C4H8Cl4N3O2P3 (Cc): theory against experiment

Volume
- calculated, r2SCAN+rVV10: 13.22 Å³/atom
- lab: 13.67 Å³/atom (120 K, diffraction)